Calculations on ordered Ta$_{0.5}$Nb$_{0.5}$P (P4/mmm) with PBE yield a DOS within ~0.2 eV of E$_{F}$ of 0.707 states/eV per atom. Calculations on anti-NiAs-type NbN (-2.4% equibiaxial strain in (0001)) with r2SCAN yield a DOS within ~0.2 eV of E$_{F}$ of 0.156 states/eV per atom, a mean Fermi speed of 4.354 10⁵ m/s, a strain energy per atom of 30.70 meV per atom and a half-trace of the in-plane stress tensor (compression negative) of -20.04 GPa. Calculations on hexagonal close-packed Zn (under 5 GPa pressure) with PBEsol yield a DOS within ~0.2 eV of E$_{F}$ of 0.171 states/eV per atom, a mean Fermi speed of 14.97 10⁵ m/s, a direction-averaged Drude plasma frequency of 9.386 eV, an in-plane Drude plasma frequency of 8.565 eV, a Drude ħω_p (c-axis component) of 10.84 eV and a ρ × λ (directional average) of 8.987 10⁻¹⁶ Ω m². Experiment gives Zn (P63/mmc) at ambient pressure a plasma energy of 10 eV and a plasma energy of 10.01 eV. Calculations on diamond cubic Sn (ε_[110] = -1.6%, uniaxial) with WC yield a DOS within ~0.2 eV of E$_{F}$ of 0.079 states/eV per atom. With PBE, we obtain for rock salt YAs (Fm$\bar{3}$m) (under biaxial strain of -4.5% in the (001) plane, other dimensions fixed) a DOS within ~0.2 eV of E$_{F}$ of 0.116 states/eV per atom, a strain energy per atom of 75.15 meV per atom and a half-trace of the in-plane stress tensor (compression negative) of -12.22 GPa. Calculations on Ru$_{2}$Al$_{3}$ (I4/mmm) with LDA yield a DOS within ~0.2 eV of E$_{F}$ of 0.269 states/eV per atom. Calculations on SrSn$_{2}$Si$_{2}$ (P$\bar{3}$m1) with r2SCAN yield a DOS within ~0.2 eV of E$_{F}$ of 0.232 states/eV per atom. Calculations on δ-WN with r2SCAN yield a DOS within ~0.2 eV of E$_{F}$ of 0.499 states/eV per atom, a mean Fermi speed of 7.250 10⁵ m/s, a direction-averaged Drude plasma frequency of 8.515 eV, an in-plane Drude plasma frequency of 8.376 eV, a Drude ħω_p (c-axis component) of 8.788 eV and a ρ × λ (directional average) of 5.243 10⁻¹⁶ Ω m². Calculations on TiCu$_{2}$Pt (Fm$\bar{3}$m) with LDA yield a DOS within ~0.2 eV of E$_{F}$ of 1.107 states/eV per atom and a mean Fermi speed of 2.900 10⁵ m/s. Calculations on C54 TiSi2 (Fddd) (+1.5% uniaxial strain along [010], other dimensions held) with r2SCAN yield a DOS within ~0.2 eV of E$_{F}$ of 0.346 states/eV per atom, a direction-averaged Drude plasma frequency of 5.322 eV, a ρ × λ (directional average) of 11.94 10⁻¹⁶ Ω m², a strain energy per atom of 3.042 meV per atom and a σ (uniaxial, tension positive) of 4.601 GPa. In the lab, unstrained TiSi2 (Fddd) shows a plasma energy of 4.2 eV (Drude fit to optical constants). Calculations on beta-LiAl (ε_[110] = -2%, uniaxial) with PBE+D3(BJ) yield a DOS within ~0.2 eV of E$_{F}$ of 0.169 states/eV per atom, a mean Fermi speed of 5.482 10⁵ m/s, a strain energy per atom of 1.756 meV per atom and a σ (uniaxial, tension positive) of -2.108 GPa. With r2SCAN, we obtain for rutile RhO$_{2}$ (-4.5% equibiaxial strain in (110)) a DOS within ~0.2 eV of E$_{F}$ of 0.538 states/eV per atom, a direction-averaged Drude plasma frequency of 3.663 eV, a ρ × λ (directional average) of 11.43 10⁻¹⁶ Ω m², a strain energy per atom of 96.28 meV per atom and a half-trace of the in-plane stress tensor (compression negative) of -36.23 GPa.